| Formula | Symmetry | System | Functional | ΔE_f [eV/atom] | experimental value |
|---|---|---|---|---|---|
| rhombohedral MnCo3Al4 | R-3m, No. 166 | - | r2SCAN | -0.43 | - |
| hexagonal Zr2Ni3Ga | P63/mmc, No. 194 | - | PBEsol | -0.55 | - |
| Cs17Pr18AuS36 | Amm2 | - | HSEsol | -1.98 | - |
| double perovskite calcium magnesium tungstate | - | - | r2SCAN | -3.03 | - |
| cubic K3Cu3Nb2O2Te6 | I213, No. 199 | - | r2SCAN | -1.02 | - |
| tetragonal RbVN2 | I-42d, No. 122 | - | r²SCAN+rVV10 | -0.99 | - |
| orthorhombic Nb5Pb2Te2 | Cmmm, No. 65 | - | r²SCAN+rVV10 | -0.13 | - |
| triclinic NaLi3V4O12 | P1, No. 1 | spin-paired calculation | r2SCAN | -2.53 | - |
| Pt4CuBe2 | I4/mmm | - | r2SCAN | -0.54 | - |
| Li4Ta3Mo4Re3N16 | Amm2 | - | r2SCAN | -0.87 | - |
| orthorhombic CaRh2B2 | Fddd, No. 70 | - | r²SCAN+rVV10 | -0.68 | - |
| beta′-MoO3 | P21/c | - | r²SCAN+U+rVV10 | -1.88 | MoO3 (Pnma): formation enthalpy -745.3 kJ/mol (298 K, Kubaschewski thermochemical tables) |
| triclinic ScGa3O6 | P-1, No. 2 | - | HSE06 | -2.39 | - |
| monoclinic MgAl2GeN4 | Pc, No. 7 | - | r2SCAN | -1.17 | - |
| monoclinic CaSb2O4 | P21/m, No. 11 | - | r2SCAN | -2.02 | - |
| MgHf2O5 | Cmcm | - | r2SCAN | -3.58 | - |
| tetragonal Cu2GaBS4 | I-4, No. 82 | - | r²SCANh | -0.61 | - |
| trigonal K3Bi3Se4S2 | P-3m1, No. 164 | - | r2SCAN | -0.92 | - |
| trigonal PdHf8C4Br8 | P3m1, No. 156 | - | PBEsol | -1.10 | - |
| tetragonal Ti4TaC4 | I4/m, No. 87 | - | r2SCAN | -0.90 | - |
| AgCu2TaSe4 | P-42m | - | r2SCAN | -0.57 | - |
| Ni3In2Si2 | P21/m | - | r2SCAN | -0.31 | - |
| monoclinic Ba7Ca16BeBr48 | Cm, No. 8 | - | r²SCAN0 | -2.39 | - |
| rhombohedral RbHf4N5 | R-3m, No. 166 | - | r2SCAN | -1.68 | - |
| Ni3SnGe2 | Immm | - | r2SCAN | -0.23 | - |
| orthorhombic KGdH4 | Pnma, No. 62 | - | r2SCAN | -0.54 | - |
| Ac3O3(BO3) | Cmc21 | - | r2SCAN | -3.37 | - |
| Sc2GeSe4 | Fd-3m | - | r²SCAN+rVV10 | -1.39 | - |
| tetragonal Ta4S | P4/nmm, No. 129 | - | r²SCAN+D4 | -0.42 | - |
| triclinic EuAg7Cd4InSn3Te12S4 | P1, No. 1 | - | r²SCAN+rVV10 | -0.37 | - |
| trigonal Pb2PoO6 | P-31m, No. 162 | - | r2SCAN | -0.95 | - |
| orthorhombic CsLaZnTe3 | Cmcm, No. 63 | - | r2SCAN | -1.38 | - |